Calculations on CoPtAl2 in P2_1, No. 4 with GGA-PBEsol yield an excess enthalpy over a mechanical mixture of P213 PtAl and P213 CoAl of 25.14 meV atom⁻¹, an isotropic Poisson ratio (VRH) of 0.316, a vL (polycrystal) of 5.387 km/s, an aggregate shear-wave velocity VS of 2.796 km/s and a Debye characteristic temperature from elastic data of 394.0 K.
With GGA-PBEsol, we obtain for a neutral H interstitial in IrCo6Ni in P-6m2, No. 187 (simulation box of 24 atoms) a maximum change in position of a host atom of 0.043 Å.
With r²SCAN+D3(BJ), we obtain for the (100) face of In3GaAl2N6 in C2, No. 5 (t_film = 5.0 Å) a γ_surf of 2.2 J m-2.
With r²SCAN, we obtain for a neutral Sb-on-As antisite in UAsSb in P4/nmm, No. 129 (simulation box of 24 atoms) (remark: doubtful) a total spin magnetic moment of the cell of 0.635 Bohr magnetons.
Calculations on ordered SrTe1.5Se1.5 in Cm, No. 8 with AM05 yield a heat of formation of -1.0 eV atom⁻¹.
With vdW-DF, we obtain for the (10-10) face of AlGeO3 in P-31m, No. 162 (t_film = 8.4 Å) a CBM depth below vacuum of 3.7 eV.
Calculations on Ge5Si4C in Cm, No. 8 with GGA-PBEsol yield a mean density of states in a window of roughly ±0.4 eV centred on EF of 0.098 states/eV per atom.
Calculations on Ti substituting for Ta (site 2 of 7) in Ta15Nb in Cmmm (1 in 45) with PET-MAD-S 1.6 (machine-learned potential) yield a ΔE_sub of 0.1 eV.
Calculations on the (110) face of CaCuO2 in Cmmm, No. 65 (t_film = 18.9 Å) with AM05 yield an electron work function of 5.4 eV.
With r²SCAN+D3(BJ)-ATM, we obtain for a neutral missing Ru atom (site 4 of 4) in Nb3Ru7Ir2 in P-4m2, No. 115 (simulation box of 48 atoms) a mean density of states in a window of roughly ±0.4 eV centred on EF of 0.929 states/eV per atom.
Calculations on the (10-11) face of Pd7Ag6 in R-3m, No. 166 (t_film = 4.4 Å) with HSE yield an electron work function of 4.5 eV.
Calculations on Te replacing Pt in 1T-platinum diselenide (1 of 9 replaced) with r²SCAN+rVV10 (remark: doubtful: it includes the strain energy of another functional's geometry) yield a ΔE_sub of 1.8 eV.
With r²SCAN, we obtain for Ca3MgIn4 in P4/mmm, No. 123 a lattice parameter a of 3.757 Å, a c-axis length of 15.18 Å, a mass density of 4.678 g/cm^3, an average nearest-neighbor distance of 3.223 Å and a minimum atomic pair distance r_min of 3.097 Å.
Calculations on MgAcReO6 in P312, No. 149 with HSEsol yield a calculated band gap Eg of 3.1 eV.
Calculations on W4Rh5Zn in P4/mmm, No. 123 with GGA-PBEsol yield a heat of formation of -0.3 eV atom⁻¹.
With r²SCAN+SOC, we obtain for the (100) face of CaRh2GaGe in I4mm, No. 107 (t_film = 6.2 Å) (remark: doubtful: it includes the strain energy of another functional's geometry) a γ_surf of 1.6 J m-2.
Calculations on AuSn2Sb in R-3m, No. 166 with GGA-PBEsol yield a cell volume per atom of 25 A^3/atom.
Calculations on P replacing As in CaNi2SiAs in I4mm, No. 107 (1 of 5 replaced) with MS-PBEl yield a mean density of states in a window of roughly ±0.4 eV centred on EF of 0.592 states/eV per atom.
Calculations on lutetium pyrogermanate (Lu2Ge2O7) in C2/m, No. 12 with HSE yield a calculated width of the largest electronic gap close to EF of 5.739 eV and a calculated energy of the lowest unoccupied state relative to the highest occupied state of 5.739 eV.
Calculations on Cd2SnGeAs4 in P-42m, No. 111 with PET-OMAD-S (machine-learned potential) yield a cell volume per atom of 27 A^3/atom.
With WC, we obtain for CdCN2 in I-42d a cell volume per atom of 17 A^3/atom. In experiments on CdCN2 (R-3m), the volume is 13.10 Å³/atom (diffraction).
Calculations on Sb substituting for Si in Cu2ZnSiSe2Te2 in C2 (1 in 4) with MS-B86bl (remark: doubtful: it includes the strain energy of another functional's geometry) yield a ΔE_sub of 0.9 eV.
With optPBE-vdW, we obtain for B replacing Zn in PbZn3S4 in P-43m, No. 215 (1 of 12 replaced) (remark: doubtful: it includes the strain energy of another functional's geometry) a ΔE_sub of 2.9 eV.
Calculations on As replacing N (site 3 of 6) in YSc2In3N6 in Pmm2, No. 25 (1 of 12 replaced) with r²SCAN yield a lattice parameter a of 3.378 Å, a unit cell dimension b of 4.758 Å, a c-axis length of 10.07 Å, a mean distance between the dopant and its 6 nearest neighbours of 2.593 Å and a volume change per atom of 7.306 %.
Calculations on the (11-20) face of CsKZn2As2 in P-3m1, No. 164 (t_film = 8.4 Å) with HSE yield an average nearest-neighbor distance of 2.704 Å, a film thickness t from the outermost nuclear positions of 7.759 Å and a minimum atomic pair distance r_min of 2.298 Å.
Calculations on CaNi2Cu4 in I4/mmm, No. 139 with MACE-MPA-0 (machine-learned potential) yield a bulk modulus of 104 GPa.
With HISS, we obtain for a (10-10) film of Au5Al (about 13 Å thick ({11-20} on the underlying hexagonal axes)) a calculated band gap Eg of 0.0 eV.
With LDA, we obtain for a neutral Al-on-Zr antisite in Zr2PtPdAl2 in P-6m2 (36-atom cell, from the pure elements) (remark: doubtful: it includes the strain energy of another functional's geometry) an E_form of 0.9 eV.
With r²SCAN+D3(BJ), we obtain for Se replacing S (site 3 of 8) in NbWS4 in R3m, No. 160 (1 of 24 replaced) a mean density of states in a window of roughly ±0.4 eV centred on EF of 0.353 states/eV per atom.
With LDA, we obtain for the (100) face of Ba4AsBr5 in Immm, No. 71 (t_film = 7.3 Å) an electron work function of 2.9 eV.
Calculations on Ta replacing vanadium in vanadium monoselenide (VSe) in Cmcm, No. 63 (1 of 16 replaced) with PBEsol0 yield a calculated width of the largest electronic gap close to EF of 2.008 eV, a calculated energy of the lowest unoccupied state relative to the highest occupied state of 2.008 eV, a total spin magnetic moment of the cell of 0.000 Bohr magnetons and a maximum local spin moment of 2.611 Bohr magnetons.
Calculations on Cl substituting for Te (site 6 of 7) in ScGeSb3Te7 in P3m1 (1 in 28) with r²SCAN+rVV10 yield a ΔE_sub of -0.4 eV.